LAK run on CaCH2O3Cl (C2/m) finished: calculated E_g = 4.15 eV
PBE run on HfTiW2N4O4 (Cm) finished: V/N = 13.4 Å^3/atom
LDA run on ZrNiSi2 (Pmn21), +0.8% biaxial strain in the (001) plane finished: density of states N(E) averaged over approximately E_F ± 0.2 eV = 0.268 states/eV per atom, total energy per atom referenced to zero strain = 1.734 meV per atom, ⟨σ_∥⟩ (tension positive) = 2.588 GPa
PBE run on Mo2NbZr2C5 (No. 139) finished: density = 7.567 g/cm³, mean NN distance = 2.210 Å, cell length a = 3.205 Å, c-axis lattice parameter = 22.54 Å, average of the 6 shortest interatomic distances from the Zr site = 2.289 Å
rev-vdW-DF2 run on ScGa2B3As6 (No. 156) finished: density = 5.391 g/cm³, mean NN distance = 2.266 Å, cell length a = 3.473 Å, c-axis lattice parameter = 19.65 Å, average of the 6 shortest interatomic distances from the Sc site = 2.732 Å
PBE run on Au5CoHf3 (No. 148) finished: V/N = 18.2 Å^3/atom
PBEsol run on SiC (No. 25) finished: calculated E_g = 0.00 eV [experiment: SiC (8-layer polytype, P63mc): band gap = 2.8 eV (optical)]
PBE run on Al3LuO6 (No. 146) finished: m_e* = 0.40 mₑ
PBE run on Pb6S5Se (P-3m1), -1.2% biaxial strain in the (0001) plane finished: V/N = 27.2 Å^3/atom
GLLB-SC run on TiO2 (No. 137), using the HfO2 cell parameters finished: m_h* (harmonic average over directions) = 1.646 mₑ [experiment: unstrained TiO2 (anatase, I41/amd): hole mass = 0.8 m_e]
PBE run on Fe10Mn12VB6 (No. 216) finished: V/N = 9.9 Å^3/atom
PBE run on HfMoZr2Te8, sheet (remark: doubtful) finished: density of states N(E) averaged over approximately E_F ± 0.2 eV = 0.515 states/eV per atom
HSE06 run on tausonite (TiSrO3), relaxed from Pm-3m finished: calculated smallest direct gap = 3.673 eV [experiment: smallest direct gap = 3.85 eV (spectroscopic ellipsometry at room temperature)]
PBE run on Y2Si2O7 (No. 11) finished: formation energy per atom = -3.22 eV atom⁻¹
LDA run on ordered Hf0.5Ti0.5WO4 (No. 35), +1.5% equibiaxial strain in (001), other strain components zero finished: density of states N(E) averaged over approximately E_F ± 0.4 eV = 0.451 states/eV per atom
PET-OMat-S (machine-learned potential) run on RhIr3Mn4Si4 (No. 6), uniaxially strained by -2.4% along [010] finished: V/N = 13.9 Å^3/atom
r2SCAN+D3(BJ) run on H12CuSnN2O6 (No. 2), +3% biaxial strain parallel to (100) finished: cell length a = 4.717 Å, b-axis length = 5.677 Å, c-axis lattice parameter = 6.801 Å, density = 3.066 g/cm³, mean NN distance = 1.092 Å, shortest bond length from Sn to its first coordination sphere = 2.054 Å
PBE0@PBE run on Sn2Ba3 (No. 96), uniaxially strained by -0.5% along [001] finished: calculated smallest direct gap = 1.616 eV
PBEsol run on AlScO3 perovskite (No. 62), uniaxially strained by -3% along [001] finished: V/N = 9.2 Å^3/atom [experiment: unstrained AlScO3 (Pnma): volume = 9.30 Å³/atom (293 K, diffraction)]
PBE run on MgCaF4 (Cmmm) (remark: without LO-TO splitting) finished: ω_max(Γ) = 460 1/cm
rVV10 run on Li2ReCl6 (No. 148) (remark: not the ground state) finished: B_0 = 25 GPa
PBEsol run on NbVN2 (No. 164) finished: V/N = 9.6 Å^3/atom
r2SCAN+D3(BJ) run on ordered Sn0.5Ge0.25Si0.25O2 (No. 10) finished: formation energy per atom = -2.07 eV atom⁻¹
PBE+D3(BJ) run on montroydite (HgO) (No. 62), [001]–[100] shear strain: +1.5% finished: m_h* (harmonic average over directions) = 1.278 mₑ, total energy per atom referenced to zero strain = 0.098 meV per atom, τ = 0.121 GPa